Computed values

compound & symmetry & case & theory & remark & result & expt. \\
\hline
Pd$_2$CoFe & Pmmm & (110)-oriented surface, 6.6 Å thin film & DFT (PBE) & - & density of states within about 0.2 eV of the Fermi energy 0.993 states/eV per atom; near-E$_F$ spin polarization -77.65 %; largest local magnetic moment (spin contribution) 3.155 μ_B & - \\
NiCoGeSi$_3$ & - & (11$\bar{2}$0)-oriented film, thickness: approx. 8 Å & DFT (PBEsol) & - & density of states within about 0.2 eV of the Fermi energy 0.432 states/eV per atom & - \\
B4 MgSe & - & (11$\bar{2}$0)-oriented surface, 10.5 Å thin film & PBEsol+D3 & - & ionization potential 6.21 eV & - \\
GeC$_5$Si$_2$ & Cm & (010)-oriented surface, 4.5 Å thin film & PET-OMAD-S (machine-learned potential) & - & surface energy σ 2.34 J/m2 & - \\
Al$_6$GaBP$_8$ & P$\bar{4}$2m & point defect V$_{\mathrm{P}}$[0] (next to 1 B), 32-atom simulation cell, with respect to the elemental phases & DFT (PBE) & - & ΔE$_f$ 3.35 eV & - \\
3C-SiC & - & (110)-oriented surface, slab thickness 9.3 Å, H-passivated & DFT-LDA & - & ionization potential 5.26 eV & - \\
RbC$_2$N$_3$ & - & (100)-oriented film, thickness: approx. 9 Å & DFT (PBEsol) & - & calculated VBM–CBM gap 4.51 eV & - \\
ScAgSn & P31m & Al substituting for Sn (next to 6 Ag and 3 Sc), 1 in 9 & r2SCAN meta-GGA & - & lattice parameter a 7.129 Å; unit cell dimension c 4.296 Å; mean distance between the dopant and its 9 nearest neighbours 2.766 Å; relative change in mean atomic volume -1.397 % & - \\
WSSe & R3m & sheet, 1 layer & PBE+D3(BJ) & doubtful & electron affinity 3.23 eV & - \\
α-SnSe & - & nanosheet, 3-layer-thick film & optB88-vdW & - & ionization potential 4.61 eV & SnSe (orthorhombic (GeS-type, Pnma)): ionisation energy = 4.92 eV ((100) face, XPS secondary cut-off) \\
InN & F-43m & - & DFT (PBEsol) & - & lattice parameter a 4.978 Å & a = 4.98 Å (cubic, 300 K) \\
SnGeSi$_2$O$_8$ & Imm2 & - & HSE06 hybrid DFT & - & calculated VBM–CBM gap 4.59 eV & - \\
MgSn5O6 & - & sheet & HSE06 hybrid DFT & - & calculated VBM–CBM gap 3.53 eV & - \\
TiZr$_2$N$_3$ & P$\bar{3}$m1 & - & MS2 & - & density of states within about 0.4 eV of the Fermi energy 0.350 states/eV per atom & - \\
CuPt-ordered GaAs$_{0.5}$Sb$_{0.5}$ & - & point defect V$_{\mathrm{Sb}}$[0], 28-atom simulation cell, with respect to the elemental phases & r2SCAN meta-GGA & - & ΔE$_f$ 2.75 eV & - \\
B6PN5 & P31m & - & DFT (PBEsol) & - & average volume per atom 6.8 Å³ per atom & - \\